Compound & Symmetry & Case & Theory & Remark & Computed band gap E$_g$ [eV] & experiment \\
\hline
KTlTeSe4 & Cm & +2.4% biaxial strain in the (001) plane & HSE06 & - & 1.4 & - \\
2H-tungsten disulphide & - & - & HSE06+D3(BJ) & - & 1.6 & band gap = 1.4 eV (indirect, bulk) \\
tetragonal V$_8$Au & I4/mmm, No. 139 & +2% (001) biaxial strain & PBEsol & - & 0.0 & - \\
ScTiZn & P4/nmm & - & PBEsol & - & 0.0 & - \\
calcium titanate-type magnesium aluminum oxide & - & - & HISS & - & 8.5 & - \\
pyrochlore calcium pyrotantalate & - & - & B3LYP+SOC & - & 4.0 & - \\
orthorhombic ordered Ge$_{0.5}$Si$_{0.5}$O$_2$ & Cmmm, No. 65 & +0.8% (010) biaxial strain & vdW-DF2 & - & 1.8 & - \\
orthorhombic TaZr$_2$TiN$_2$ & Amm2, No. 38 & - & HSE06 & - & 0.0 & - \\
tetragonal ordered AuBr$_{0.5}$I$_{0.5}$ & P4$_2$cm, No. 101 & - & HSE06+D3(BJ) & doubtful: it relaxed to a cell whose proportions differ from the given one's by over 8% & 2.4 & - \\
rhombohedral Sc$_2$GeS$_4$ & R$\bar{3}$m, No. 166 & - & MN12-SX & - & 0.0 & - \\
LiLa2NbO6 & P21/c & +3% shear strain between [001] and [010] & r²SCANh & - & 4.9 & - \\
half-Heusler TiPtGe & F-43m & at 10 GPa & HSE06 & - & 1.7 & - \\
tetragonal BaMgSbF & P4/nmm, No. 129 & - & DD-r²SCANH & - & 2.2 & - \\
orthorhombic Ca$_4$AsPF$_2$ & Pmm2, No. 25 & - & r2SCAN & - & 1.3 & - \\
rhombohedral Zr$_2$TiS$_3$Se$_3$ & R3, No. 146 & - & HSE06 & - & 1.0 & - \\
rhombohedral Ir$_4$Ni & R$\bar{3}$m, No. 166 & - & HISS & - & 0.0 & - \\
orthorhombic HfNbC & Pmn2$_1$, No. 31 & - & HSE03 & - & 0.0 & - \\
Mg2Sc2Cu3 & R-3m & - & OFR2 & - & 0.0 & - \\
tetragonal RuRh & P4/nmm, No. 129 & - & LDA & - & 0.0 & - \\
LuTi2Al2Ga2 & Imm2 & - & PBEsol & - & 0.0 & - \\
orthorhombic PbSnS$_2$ & Amm2, No. 38 & - & rVV10 & - & 0.7 & PbSnS2 (Pnma): optical gap = 1.05 eV \\
chalcopyrite cadmium silicon arsenide & - & +1% (100) biaxial strain & HISS & - & 1.9 & unstrained CdSiAs2 (chalcopyrite, I-42d): band gap = 1.55 eV (at Γ) \\
rhombohedral BaGeO$_3$ (barium germanate) & R$\bar{3}$, No. 148 & - & HISS & - & 6.0 & - \\
rhombohedral graphite (carbon) & - & 1.5 GPa & r²SCAN+rVV10 & - & 0.0 & C (phase not stated) at ambient pressure: band gap = 5.47 eV (indirect) \\
tetragonal ordered SnS$_{0.5}$Se$_{0.5}$ & I4$_1$/amd, No. 141 & 2 GPa & r2SCAN & - & 0.0 & - \\
MgCdZnWO6 & R3 & - & DD-RSH-CAM & - & 5.3 & - \\
orthorhombic Ni$_3$S & Cmcm, No. 63 & +1.5% (001) biaxial strain & LDA & - & 0.0 & - \\
monoclinic Sn$_3$TaSe$_6$Te$_2$ & P2/m, No. 10 & - & MS-B86bl & - & 0.0 & - \\
cubic LiVOsSi & F$\bar{4}$3m, No. 216 & - & MS-PBEl & - & 0.4 & - \\
Mg4ZnSe5 & R3m & +3% uniaxial strain along [1-100], other dimensions held & HISS & - & 3.2 & - \\
orthorhombic ordered In$_{0.4}$Al$_{0.6}$As$_{0.6}$P$_{0.4}$ & Imm2, No. 44 & 2 GPa & HSE06 & - & 1.9 & - \\
tetragonal CuAlS$_2$ (copper aluminum sulfide) & P$\bar{4}$m2, No. 115 & - & rSCAN & - & 2.0 & CuAlS2 (I-42d): band gap = 3.5 eV (optical absorption and thermoreflectance) \\